First-principles data

crystal & space group & system & lab value & method & remark & result \\
\hline
trigonal ZrSnSe$_{2}$Te$_{2}$ & P-3m1, No. 164 & at the lattice parameters of ZrPtSe$_{2}$Te$_{2}$ & - & HSE06+D3(BJ) & - & density of states within about 0.2 eV of the Fermi energy 0.161 states/eV per atom \\
tetragonal Zr$_{2}$Pd$_{2}$InBi & I-42d, No. 122 & - & - & LDA & - & calculated min. direct gap 0.433 eV \\
Ca2ScAgS4 & P2/m & +1.2% uniaxial strain along [100] & - & HSE06 & doubtful & m$_{e}$* 0.56 mₑ \\
tetragonal NbIr$_{2}$Co & P4/mmm, No. 123 & - & - & RPA@r²SCAN & - & ΔH$_{f}$ -0.47 eV/atom \\
rhombohedral Fe$_{4}$CoIn$_{2}$ & R-3m, No. 166 & [0001] axis strained uniaxially by +0.75% & - & PBEsol & - & magnetization M 1.44 μB per atom \\
Mn2FeCoC4 & I-4 & on the lattice of Mn2FeCoN4 & - & PBEsol & - & average nearest-neighbor distance 1.810 angstrom; average C-site bond length (4 nearest neighbors) 1.817 angstrom \\
BaSrHfS4 & Cmmm & - & - & r2SCAN & - & calculated min. direct gap 1.056 eV \\
rhombohedral As$_{10}$Te$_{3}$ & R-3m, No. 166 & at a pressure of 6 GPa & - & TM & doubtful & density of states within about 0.4 eV of the Fermi energy 0.233 states/eV per atom \\
cubic Cr$_{3}$Co & Pm-3n, No. 223 & [001] axis strained uniaxially by +0.8% & - & LDA & doubtful & magnetocrystalline anisotropy energy (positive for an easy axis) -0.001 meV atom⁻¹; K$_{MCA}$ (> 0 for an easy axis) -0.021 MJ/m³; orbital magnetic moment of the most magnetic element 0.019 Bohr magnetons; strain energy E$_{s}$ 0.918 meV atom⁻¹; uniaxial stress (tension positive) 3.529 GPa \\
InAl4N2As3 & R3m & on the lattice of InGa4N2As3 & - & LDA & - & density of states within about 0.2 eV of the Fermi energy 0.072 states/eV per atom \\
tetragonal BaPbMnO$_{4}$ & I4mm, No. 107 & - & - & LDA & - & maximum spin magnetic moment on a single atom 2.502 Bohr magnetons \\
orthorhombic Mg$_{2}$Cd$_{2}$S$_{3}$Se & Cmm2, No. 35 & - & - & LDA & - & m$_{h}$* (harmonic average over directions) 0.429 mₑ \\
C12H6N2O2S2 & P21/c & at 4 GPa & C12H6N2O2S2 (P21/c) at ambient pressure: volume 11.47 Å³/atom (171 K, diffraction) & rVV10 & - & cell volume per atom 9.7 Å3/atom \\
Mg2Y3Al & P-3m1 & on the lattice of Mg2Y3In & - & PBEsol & - & second-order elastic constant C$_{33}$ 110.2 GPa; second-order elastic constant C$_{44}$ 25.39 GPa; ν$_{H}$ 0.232; longitudinal acoustic velocity (polycrystalline average) 4.821 km s⁻¹; polycrystalline shear wave velocity 2.849 km s⁻¹; Debye temperature from elastic constants 317.3 K \\
In2Al3N3P2 & R3m & on the lattice of Ga2Al3N3P2 & - & r2SCAN & - & 589 nm reflectivity 16.77 %; refractive index at a wavelength of 589 nm 2.381; imaginary refractive index (589 nm) 0.104; refractive index at a wavelength of 193 nm 2.495; imaginary refractive index (193 nm) 2.186 \\
1T-hafnium(IV) selenide & - & uniaxial strain ∥ [0001]: +3%, transverse dimensions constant & unstrained HfSe2 (P-3m1): band gap 1.13 eV & MN12-SX & - & calculated electronic band gap 1.33 eV \\
orthorhombic chromium diantimonide & Pnn2, No. 34 & [100] axis strained uniaxially by +1% & unstrained CrSb2 (marcasite, Pnnm): ordered moment 1.94 μB (for Cr, neutron diffraction) & PBEsol & - & density of states within about 0.4 eV of the Fermi energy 0.423 states/eV per atom; maximum spin magnetic moment on a single atom 2.493 Bohr magnetons; strain energy E$_{s}$ 0.789 meV atom⁻¹; uniaxial stress (tension positive) 1.135 GPa \\
Li2PdAl & F-43m & - & - & HSE06 & - & calculated electronic band gap 0.00 eV \\
tau-manganese aluminum & P4/mmm, No. 123 & - & - & r2SCAN & - & density of states within about 0.2 eV of the Fermi energy 0.515 states/eV per atom; mean Fermi velocity ⟨v$_{F}$⟩ 5.267 10⁵ m/s; spin polarisation near the Fermi level -45.14 %; Voigt–Reuss–Hill shear modulus 87.74 GPa; VRH Young's modulus 210.3 GPa; second-order elastic constant C$_{11}$ 299.6 GPa \\
trigonal MoReS$_{4}$ & P-3m1, No. 164 & at a pressure of 1.5 GPa & - & r²SCAN+D3(BJ) & - & cell volume per atom 17.3 Å3/atom \\
orthorhombic boron monosulfide & Fmm2, No. 42 & - & - & HSE06+D3 & - & ρ 2.558 g/cm^3; average nearest-neighbor distance 1.826 angstrom; unit cell dimension a 3.014 angstrom; length of lattice vector b 14.16 angstrom; c-axis lattice parameter 5.217 angstrom; average S-site bond length (3 nearest neighbors) 1.930 angstrom \\
tetragonal AgBiSiSe$_{4}$ & I-4, No. 82 & - & - & PET-OMAD-S (machine-learned potential) & - & ΔH$_{f}$ -0.25 eV/atom \\
tetragonal PtPd$_{3}$Ge$_{2}$Si$_{2}$ & P4mm, No. 99 & - & - & PET-OMat-S (machine-learned potential) & - & min. optical phonon freq. at Γ (imag. as negative) 64.76 1/cm \\
InAl4BAs6 & Cm & - & - & PET-MAD-S 1.6 (machine-learned potential) & - & cell volume per atom 22.2 Å3/atom \\
trigonal Pb$_{2}$SSe & P3m1, No. 156 & - & - & PET-MAD-S 1.6 (machine-learned potential) & - & min. optical phonon freq. at Γ (imag. as negative) 39.30 1/cm \\
WS3 & Pbcn & at 1.5 GPa & - & TM & - & m$_{e}$* 0.36 mₑ \\
orthorhombic Mg$_{2}$La$_{3}$AlO$_{8}$ & Amm2, No. 38 & - & - & LAK & - & calculated min. direct gap 2.904 eV \\
rhombohedral SrGe$_{2}$P$_{2}$ & R-3m, No. 166 & [0001] axis strained uniaxially by -0.75% & - & rev-vdW-DF2 & - & cell volume per atom 22.1 Å3/atom \\
C8H5ClN4 & P-1 & at 3 GPa & - & DD-RSH-CAM & - & calculated min. direct gap 4.709 eV \\
monoclinic HfTiNb$_{2}$Si$_{8}$ & P2, No. 3 & - & - & SevenNet-0 (machine-learned potential) & - & ΔH$_{f}$ -0.56 eV/atom \\
orthorhombic Na$_{4}$Al$_{3}$Ge & Pmm2, No. 25 & - & - & PBEsol & - & ΔH$_{f}$ 0.11 eV/atom \\
NiAs-type magnesium telluride & P6$_{3}$/mmc, No. 194 & [11-20] axis strained uniaxially by +2% & unstrained MgTe (phase not stated): band gap 3.49 eV & HSE06 & - & calculated electronic band gap 1.42 eV \\